## Ca3Ni2 in Cmmm
r²SCAN results
mean Bader basin volume V_Bader of Ca: 19.2 Å³
mean Bader basin volume V_Bader of Ni: 29.3 Å³

## FePt9In2 in P4/mmm
r²SCAN results
average Bader charge of Fe: 1.07 e
average Bader charge of Pt: -0.37 e
average Bader charge of In: 1.14 e

## Eu3WO6Cl3 in P63/m
r²SCAN results
average Bader charge of Eu: 2.11 e
average Bader charge of W: 3.07 e
average Bader charge of O: -1.20 e
average Bader charge of Cl: -0.73 e

## Cs2I3O8(IO3) in P63
r²SCAN results
effective mass of electrons: 2.70 m_e

## Ba2BiTe4 in C2/m
r²SCAN+rVV10 results
magnitude of the Bi quadrupole coupling constant: 161 MHz
highest Bi NQR frequency: 26.5 MHz

## TiNb3C4 in Cmmm
r²SCAN results
D(E_F): 0.36 per eV per atom

## HfTiCu2Ge4 in P4mm
r²SCAN results
formation enthalpy: -0.37 eV per atom

## Y2ThRu3 in P-3m1, 99Ru Mössbauer spectrum
r²SCAN results
⟨δ⟩ relative to Ru metal: -0.19 mm/s

## SrAg9Sn2 in R-3m, 119Sn Mössbauer spectrum
r²SCAN results
Sn Mössbauer isomer shift with respect to CaSnO3 or SnO2: 2.63 mm/s
Sn quadrupole splitting: 0.54 mm/s
electric field gradient (EFG) V_zz at tin nuclei: -6.55 ×10²¹ V/m²
Sn-site field-gradient asymmetry parameter: 0.00

## Fe2Ni9Ir in P4/mmm
r²SCAN results
electric field gradient (EFG) V_zz at iron nuclei: -0.93 ×10²¹ V/m²
Fe-site field-gradient asymmetry parameter: 0.00

## K3Bi2NpTe6 in C2/m
r²SCAN+rVV10 results
electron m* (∥ b): 0.45 m_e
effective electron mass in the a direction: 0.46 m_e
electron effective mass perpendicular to the ab plane: 32 m_e

## Fe2Rh4Ir3 in C2/m
r²SCAN results
elastic stiffness C46: 2.2 GPa

## PbSn2Se3 in P-3m1
r²SCAN+rVV10 results
mean Bader basin volume V_Bader of Pb: 25.7 Å³
mean Bader basin volume V_Bader of Sn: 23.6 Å³
mean Bader basin volume V_Bader of Se: 30.7 Å³

## Pt2GaCrO8 in Cmmm
r²SCAN results
colour parameter L*: 55
redness (a*): 0.00
CIELAB yellow-blue coordinate b*: -6
metric chroma C*_ab: 6

## grattarolaite (Fe3O3(PO4))
r²SCAN+U results
AFM–PM transition temperature T_N: 203 K
magnetic transition temperature (MFA): 505 K
paramagnetic Curie–Weiss temperature: -887 K
spin-wave bandwidth: 66 meV
maximum magnon velocity: 23 km s⁻¹
magnon velocity (minimum): 5.2 km s⁻¹
experiment: Néel temperature = 163 K (by heat capacity and magnetisation, on a polycrystal)

## Mg3CuGa3Ge2 in P-62m
r²SCAN results
copper 3d density of states at the Fermi energy per eV per copper atom: 0.086
gallium 4s density of states at the Fermi energy per eV per gallium atom: 0.10
gallium 4p density of states at the Fermi energy per eV per gallium atom: 0.21
germanium 4s density of states at the Fermi energy per eV per germanium atom: 0.027
germanium 4p density of states at the Fermi energy per eV per germanium atom: 0.33

## Cs2Mg2BiP in P4mm
r²SCAN shifted to the HSE06 gap with spin–orbit coupling results
real part of the refractive index at 589 nm with the electric field perpendicular to c: 3.23
refractive index for 589 nm light polarised parallel to the c-axis: 3.16

## CaHfF6 in Cmme
r²SCAN results
ΔE_hull: 13 meV per atom
E_coh: 5.87 eV per atom
calculated density: 5.45 g cm⁻³
ΔH_f (incl. SOC): -4.148 eV per atom

## C10H6N2O4Se2 in P21/c
r²SCAN+rVV10 results
electron m* (∥ b): 2.1 m_e
c-axis electron effective mass: 12 m_e

## Sc3Cu2Zn3 in P-62m
r²SCAN results
d_NN(Cu–Zn): 2.63 Å
d_NN(Sc–Cu): 2.70 Å

## Sr3Mg2As4 in C2/m
r²SCAN+rVV10 results
colour parameter L*: 62
redness (a*): -1
CIELAB yellow-blue coordinate b*: -6
metric chroma C*_ab: 6

## Eu2IrH6 in Fm-3m
r²SCAN results
magnetization: 1.56 T
spin polarization P at the Fermi energy: 14 %

## Ag9Au4Zn11 in Cmmm
r²SCAN results
closest Zn–Zn contact distance: 2.58 Å
d_NN(Au–Zn): 2.64 Å
d_NN(Ag–Zn): 2.71 Å
d_NN(Ag–Au): 2.78 Å

## Ti4Ir5Al in P4/mmm
r²SCAN results
maximum ρλ over the transport axes: 47.3 ×10⁻¹⁶ Ω m²

## C7H12ClNO3S in P-1
r²SCAN+rVV10 results
d_NN(H–Cl): 2.00 Å

## LiLaSiO4 in P21/c
HSE results
computed energy band gap: 6.37 eV

## In4I3Br in P2/c
r²SCAN+rVV10 results
indium 5s occupation number per atom: 1.8
occupied In 5s band centre relative to the VBM: -3.46 eV
indium 5p occupation number per atom: 1.1
iodine 5p occupation number per atom: 5.2
occupied I 5p band centre relative to the VBM: -2.69 eV
bromine 4p occupation number per atom: 5.3

## LaCuCl4 in I41/amd
r²SCAN+rVV10 shifted to the HSE06 gap results
absorption threshold for vertical transitions at α = 1 μm⁻¹: 4.29 eV
computed absorption onset relative to the band gap: 0.06 eV
absorption threshold for vertical transitions at α = 10 μm⁻¹: 4.40 eV
direct absorption coefficient at 589 nm: 0.00 per μm
ideal solar cell efficiency for a 0.5 μm thick absorber with direct absorption only: 0.0 %

## TiFeNi14 in P4/mmm
r²SCAN results
magnetic moment at the Ti site: -0.28 Bohr magnetons
magnetic moment at the Fe site: 3.22 Bohr magnetons

## CaPd6Au6 in Immm
r²SCAN results
mean atomic volume: 17.6 A^3/atom

## C18H20CuN2O4 in P-1
r²SCAN+rVV10 results
incompressibility: 13 GPa

## MgSnAsP in I212121
r²SCAN+rVV10 results
m_e* (DOS): 0.13 m_e
effective density of states in the conduction band at 300 K: 1.2e+18 cm^-3
splitting between the lowest and second-lowest conduction bands: 0.36 eV
effective hole mass: 0.58 m_e
hole density-of-states effective mass: 0.88 m_e
valence-band effective DOS at 300 K: 2.1e+19 cm^-3